Simulation summary

[r²SCAN] monoclinic CsRbH2BrCl3 [C2]: reciprocal of the direction-averaged inverse hole effective mass = 1.734 mₑ, shear modulus (VRH average) = 5.36 GPa, Hill-averaged Young's modulus = 14.11 GPa, energy of mixing ΔE_mix (reference states: CsRbH2Cl4 and CsRbH2Br4, both in space group I422) = -0.541 meV/atom, Poisson's ratio (Voigt–Reuss–Hill average) = 0.318, longitudinal sound velocity vl (polycrystalline) = 2.654 km/s
[LDA] hexagonal lanthanum oxysulfide(11-20) surface, 8.0 Å thick film (remark: doubtful: it includes the strain energy of another functional's geometry): surface energy σ = 1.1 J m-2
[HSE06] cubic Ti6ZnGa [Pm-3], germanium substituting for gallium, 1/4 substitution: near-Fermi-level density of states (DOS, window half-width ≈ 0.4 eV) = 0.743 states/eV per atom
[N12] orthorhombic CdHg2SSe2 [Cmc2_1]: shear modulus (VRH average) = 15.76 GPa, Hill-averaged Young's modulus = 42.75 GPa, Poisson's ratio (Voigt–Reuss–Hill average) = 0.356, longitudinal sound velocity vl (polycrystalline) = 3.179 km/s, isotropic aggregate VS = 1.503 km/s, θD from elastic constants = 166.0 K
[optPBE-vdW] monoclinic Ba2CuSi2O7 [C2/c], neutral vacant barium site, supercell size: 24 atoms, reference: pure elements (remark: doubtful: it includes the strain energy of another functional's geometry): defect formation energy = 9.0 eV
[PBEsol] tetragonal V7Cr [I4/mmm]: incompressibility = 207 GPa
[PET-MAD-S 1.6 (machine-learned potential)] RuCu3Al8 [Pm-3m], Zn substituting for Cu, 1 in 6: substitution energy = 0.3 eV
[PBEsol] orthorhombic tricobalt boride (Co3B) [Pnma]: volume = 9 Å³ per atom [experiment: volume = 9.54 Å³/atom (diffraction)]
[r²SCAN] KCaBiI6 [P312], (11-20) surface, 7.9 Å film: ionization potential (IP) = 6.6 eV
[PBEsol] IrGeSe [P21], (001) surface, 14.2 Å film: surface energy σ = 1.1 J m-2
[PBEsol] triclinic Ni12P5 [P-1], neutral vacant phosphorus site (10-fold site), periodic cell with 34 atoms (remark: doubtful: the average over energy may be far from the value at the Fermi level itself, and can even change the other way): near-Fermi-level density of states (DOS, window half-width ≈ 0.4 eV) = 0.540 states/eV per atom
[PBEsol+D3] hexagonal SrAuBi [P6_3/mmc], neutral vacant strontium site, supercell size: 24 atoms, reference: pure elements (remark: doubtful: it includes the strain energy of another functional's geometry): defect formation energy = 3.9 eV